WC run on Cs3AgAuI [C2/c, #15] (remark: doubtful: it includes the strain energy of another functional's geometry) finished: formation energy = -0.53 eV/atom
GGA-PBEsol run on ZrSi3O8 [Cmmm, #65], neutral vacancy on the Si sublattice (site 2 of 2), 24-atom cell, from the pure elements (remark: doubtful) finished: formation energy = 12.48 eV
GGA-PBEsol run on Mo2C [I4/mcm] finished: density of states within about 0.4 eV of the Fermi level = 0.615 states/eV per atom
r²SCAN run on TaNbPt14 [P4/mmm], neutral Pt vacancy (site 5 of 5), 32-atom cell, from the pure elements finished: formation energy = 1.41 eV
PBEsol+DMFT run on CaNi4O8 [R-3m, #166], Sb incorporated on the Ni sublattice (site 1 of 2), 25% Sb finished: largest lasting moment of a d shell in the paramagnet = 0.987 μB, largest instantaneous moment of a d shell = 1.349 μB
sX-LDA run on CaTl2Br4 [C2/m, #12], (001) facet, 15.8 Å film finished: electron affinity = 2.78 eV
r²SCAN run on FrTlCl3, (110)-cut slab, about 8 Å thick, with I for the outermost Cl finished: computed smallest direct gap = 0.785 eV
AM05 run on PdCu2In [P4/mmm, #123], neutral vacancy on the In sublattice, 32-atom cell, from the pure elements (remark: doubtful: it includes the strain energy of another functional's geometry) finished: formation energy = 2.08 eV
r²SCAN run on Cu3Al4 [R-3m, #166], Sn incorporated on the Al sublattice (next to 6 Al and 6 Cu), 25% Sn finished: density of states within about 0.4 eV of the Fermi level = 0.298 states/eV per atom
EAM (force field) run on TiW3 [Fm-3m], (110) surface, 4.4 Å film finished: surface energy = 2.14 J/m2
GGA-PBEsol run on La2LuScO6 [P-6m2, #187], Cl incorporated on the O sublattice (next to 3 Lu), 1 in 24 (remark: doubtful: two programs disagree under PBEsol) finished: substitution energy = 3.54 eV
r2SCAN+SOC run on BaAuAl6 [P4/mmm], Ga substituting for Al (5-fold site), 1 in 24 finished: density of states within about 0.4 eV of the Fermi level = 0.236 states/eV per atom
optB88-vdW run on In6AlSb7 [I-4m2, #119], neutral vacancy on the Sb sublattice (site 4 of 4), 28-atom cell, from the pure elements (remark: doubtful: it includes the strain energy of another functional's geometry) finished: formation energy = 1.37 eV
AM05 run on ilmenite-type CaSnO3, Ta incorporated on the Sn sublattice, 1 in 6 finished: computed widest gap near the Fermi level = 2.744 eV, computed gap between filled and empty levels = 0.000 eV; vs lab value: undoped CaSnO3 (R-3): band gap 4.4 eV (powder, optical absorption)
HSE run on ilmenite-type LiNbO3 [R-3, #148], Ni incorporated on the Li sublattice, 1 in 8 finished: computed widest gap near the Fermi level = 4.237 eV, computed gap between filled and empty levels = 0.000 eV, net spin moment of the cell = 1 μB, largest spin moment on one atom = 1.576 μB; vs lab value: undoped LiNbO3 (R3c): optical gap 3.8 eV (single crystal, onset of fundamental absorption, approximate)
r²SCAN run on Ga2Al5As2Sb5 [R3m, #160] finished: lattice constant a = 4.262 Å, lattice constant c = 73.09 Å
r2SCAN+rVV10 run on RhNiZn2 [Fm-3m, #225] (remark: doubtful: it includes the strain energy of another functional's geometry) finished: formation energy = -0.36 eV/atom
PET-MAD-S 1.6 (machine-learned potential) run on La6Ga2NO [Fm-3m], neutral Ga vacancy, 30-atom cell, from the pure elements finished: formation energy = 2.50 eV
PET-OMat-S (machine-learned potential) run on Co7Al12 [P-1, #2], Ge incorporated on the Al sublattice (site 4 of 6), 1 in 24 finished: substitution energy = 0.22 eV
HSE run on HfZrMnSi2 [C2/m, #12] finished: formation energy = -0.48 eV/atom
PET-OMAD-S (machine-learned potential) run on KCaBiI6 [P312, #149] finished: elastic constant C44 = 4.27 GPa, Poisson's ratio (Hill average) = 0.310, longitudinal speed of sound in a polycrystal = 1.888 km/s, transverse speed of sound in a polycrystal = 0.992 km/s, elastic Debye temperature = 92.85 K
GGA-PBEsol run on sphalerite ZnSe, P incorporated on the Zn sublattice, 1 in 16 finished: net spin moment of the cell = 0.926 μB, largest spin moment on one atom = 0.329 μB
GGA-PBEsol run on KLi2LaI6 [R3, #146] finished: computed band gap = 3.14 eV
r²SCAN run on Ir3In7 [Im-3m, #229], neutral antisite Ir on the In sublattice (7-fold site), 40-atom cell, Ir-rich (remark: doubtful) finished: formation energy = 0.85 eV
HSE run on VNi3 [Pmmn], (100) surface, 4.0 Å film finished: computed band gap = 0.00 eV
optB88-vdW run on Cd2GeAs4 [Pnma, #62], Mn incorporated on the Cd sublattice, 1 in 8 (remark: doubtful: the moment doesn't fit the electron count, so bands are partly filled on this k-mesh) finished: net spin moment of the cell = 4.892 μB, largest spin moment on one atom = 4.393 μB
HSE run on TiGeO4 [C2/m, #12], (110) facet, 3.5 Å film finished: surface energy = 0.52 J/m2
GGA-PBEsol run on SrHfV2O8 [P-1, #2] finished: computed widest gap near the Fermi level = 3.036 eV, computed gap between filled and empty levels = 3.036 eV
GGA-PBEsol run on Mg7PdC4 [Immm, #71], close pair finished: interaction energy of the pair (negative for attraction) = -0.387 eV
AM05 run on FeOs3In12 [Amm2, #38] finished: volume = 21.8 Å³/atom
r2SCAN+SOC run on La2PoTe [P4/mmm] finished: density of states within about 0.4 eV of the Fermi level = 0.700 states/eV per atom
MACE-MPA-0 (machine-learned potential) run on Cu3Au-type Pt3In, Rh incorporated on the In sublattice, 1 in 8 finished: substitution energy = 1.84 eV